Calculated properties

Compound & Symmetry & System & Method & Remark & Result & lab value \\
\hline
orthorhombic Si$_2$GeC & Ama2 & - & PET-OMAD-S (machine-learned potential) & - & volume 15.3 Å³/atom & - \\
trigonal B$_2$NP & P3m1 & - & DFT (PBEsol) & - & volume 8.7 Å³/atom & - \\
Pd3P2S8 & P-3m1 & - & HSE06@PBE & - & computed band gap 2.52 eV & band gap 2.2 eV \\
MnP-type cobalt arsenide & - & (010) face, film thickness 6.9 Å & DFT (PBEsol) & - & density of states within about 0.4 eV of the Fermi level 0.859 states/eV per atom & - \\
InSbSe3 & - & neutral Se vacancy (next to 3 Sb) in a sheet, 35-atom cell & DFT (PBEsol) & doubtful & electron affinity 5.19 eV & - \\
reidite-type hafnium orthosilicate & - & - & HSE06@PBE & - & computed smallest direct gap 7.029 eV & - \\
monoclinic ordered NbBr$_{2.5}$Cl$_{1.5}$ & Cm & - & PBE+D3(BJ) & - & bulk modulus 16 GPa & - \\
corundum-type indium(III) oxide & R$\bar{3}$c & (0001) face, film thickness 9.8 Å & HSE06@PBE & - & computed smallest direct gap 2.797 eV & bulk In2O3 (bixbyite, Ia-3): band gap 2.9 eV (direct) \\
GdCo4Ni & Cmmm & - & MACE-MPA-0 (machine-learned potential) & - & bulk modulus 155 GPa & - \\
orthorhombic SnFeMn$_2$ & Ama2 & (100) face, film thickness 6.3 Å & SevenNet-l3i5 (machine-learned potential) & - & surface energy 1.11 J/m2 & - \\
GaAs (gallium(III) arsenide) & - & (10-10) film, around 10 angstroms thick, outermost arsenic swapped out for phosphorus & DFT (PBE) & - & ionization energy 5.18 eV & - \\
rhombohedral CuAlTe$_2$ (copper aluminum telluride) & R$\bar{3}$m & - & PET-MAD-S 1.6 (machine-learned potential) & - & formation energy -0.20 eV/atom & - \\